Calculated properties

HSE06+D3(BJ) run on rhombohedral Ba2GaAl (No. 160) finished: volume = 38.1 Å³ per atom
HSE06 run on A15 Cr3Ge, under biaxial strain of -3% in the (001) plane, other dimensions fixed finished: density of states within about 0.2 eV of the Fermi level = 0.512 states/eV per atom, energy relative to the unstrained cell = 47.05 meV/atom, mean in-plane stress, positive in tension = -23.42 GPa
AM05 run on MgScInAl (Pmmm) finished: density of states within about 0.2 eV of the Fermi level = 0.332 states/eV per atom, mean Fermi velocity = 7.089 10⁵ m/s
HSE06 run on tetragonal Ba3In2O6 (No. 139), +1.5% shear deformation between [110] and [001] finished: lowest optical phonon at the zone centre (negative if imaginary) = 57.59 cm⁻¹
PET-OMat-S (machine-learned potential) run on Sn2GeSi (Pmm2), at 2 GPa finished: volume = 27.8 Å³ per atom
HSE06+D3(BJ) run on monoclinic Hf2TiSnS4Se4 (No. 12) finished: formation energy = -1.26 eV per atom
HSE06 run on hexagonal VIrRh (No. 194) (remark: without LO-TO splitting) finished: highest zone-center phonon = 287 cm⁻¹
PBEsol+D3(BJ) run on cubic Hg4TeSe3 (No. 215) finished: formation energy = -0.11 eV per atom
r2SCAN+rVV10 run on rhombohedral InAl4N2P3 (No. 160), under biaxial strain of +2% in the (10-10) plane finished: energy relative to the unstrained cell = 8.745 meV/atom, mean in-plane stress, positive in tension = 3.974 GPa
PBEsol+SOC run on rhombohedral W2CoIr3 (No. 166), fixed Nb2CoIr3 cell finished: calculated band gap = 0.00 eV
BEEF-vdW run on Cs2AgAuTe2 (P-6m2), +0.5% uniaxial strain along [0001] (remark: without LO-TO splitting) finished: highest zone-center phonon = 116 cm⁻¹
HSE06 run on cubic Mg3Ga (No. 221) (remark: doubtful: it includes the strain energy of another functional's geometry) finished: formation energy = -0.08 eV per atom
PET-OMat-S (machine-learned potential) run on Mn2RhIn (F-43m), on the lattice of Mn2CoIn (remark: without LO-TO splitting) finished: highest zone-center phonon = 241 cm⁻¹
GGA-PBEsol run on hexagonal Zr5Zn (No. 189), +1.5% shear deformation between [1-100] and [11-20] finished: density of states within about 0.2 eV of the Fermi level = 0.973 states/eV per atom, energy relative to the unstrained cell = 0.686 meV/atom, shear stress = 0.682 GPa
WC run on rock-salt gallium antimonide finished: calculated band gap = 0.00 eV; vs expt.: GaSb (sphalerite, F-43m): band gap = 0.72 eV
r²SCAN run on TiGeO4 (I-4m2), +1% biaxial strain in the (001) plane (remark: without LO-TO splitting) finished: highest zone-center phonon = 739 cm⁻¹
HSE12s run on BaAsO3 (Fm-3m) finished: calculated smallest direct gap = 2.862 eV
GGA-PBEsol run on monoclinic Al4InNPAs3 (No. 8) finished: transverse speed of sound in a polycrystal = 3.243 km/s, elastic Debye temperature = 394.0 K, hole mass (harmonic mean over directions) = 0.380 m_e
HSE06 run on hexagonal Zr4AlSiN2 (No. 187) finished: calculated band gap = 0.00 eV
PET-OMAD-S (machine-learned potential) run on orthorhombic Pb3ZnSTeSe2 (No. 38) finished: shear modulus (Hill average) = 13.06 GPa, Young's modulus (Hill average) = 34.00 GPa, highest zone-centre vibration of the computed cell = 223.7 cm⁻¹, Poisson's ratio (Hill average) = 0.302, longitudinal speed of sound in a polycrystal = 2.510 km/s, transverse speed of sound in a polycrystal = 1.337 km/s
r²SCAN run on Ag3TaTe4 (P-43m) finished: calculated smallest direct gap = 1.844 eV
GGA-PBEsol run on alpha-CdSO4 (Pmn21) finished: volume = 12.3 Å³ per atom; vs expt.: volume = 12.12 Å³/atom (diffraction)
SCAN run on MoCr7 (I4/mmm), +2% biaxial strain in the (001) plane finished: density of states within about 0.2 eV of the Fermi level = 0.636 states/eV per atom
HSE06 run on orthorhombic SnPb5Si2 (No. 38) finished: volume = 34.6 Å³ per atom
PET-OMat-S (machine-learned potential) run on La4Pt2Cu3Ag3 (Fmm2) finished: volume = 23.1 Å³ per atom
r²SCAN run on orthorhombic Cs2AuAs (No. 63), under an applied pressure of 4 GPa (remark: doubtful) finished: static dielectric constant = 11.1
SevenNet-0 (machine-learned potential) run on trigonal Pb2SnSe2Te (No. 164), under biaxial strain of +1.5% in the (10-10) plane finished: energy relative to the unstrained cell = 2.344 meV/atom, mean in-plane stress, positive in tension = 0.823 GPa
PET-OMat-S (machine-learned potential) run on hexagonal BaTiAs2 (No. 194) finished: lowest optical phonon at the zone centre (negative if imaginary) = 62.42 cm⁻¹
GGA-PBEsol run on rhombohedral CsYSe2 (No. 160) finished: shear modulus (Hill average) = 21.38 GPa, Young's modulus (Hill average) = 53.82 GPa, elastic constant C11 = 64.35 GPa, elastic constant C12 = 22.86 GPa, elastic constant C13 = 20.59 GPa
LDA run on cubic FeAl (iron monoaluminide) (No. 221) finished: magnetic moment = 0.32 μB per atom
r²SCAN run on trigonal Ag2CuAl9 (No. 164) finished: volume = 15.9 Å³ per atom
HSE12s run on rhombohedral Nb2W5 (No. 166) (remark: doubtful: differences from other cells or methods may come from unequal k-meshes, smearings or other settings) finished: lowest optical phonon at the zone centre (negative if imaginary) = 146.7 cm⁻¹